First-principles data

When MoAl5 (P6_322) is calculated with WC, the average volume per atom is 15.3 Å^3/atom. Experimentally, MoAl5 (P6322) has a volume of 15.43 Å³/atom (diffraction).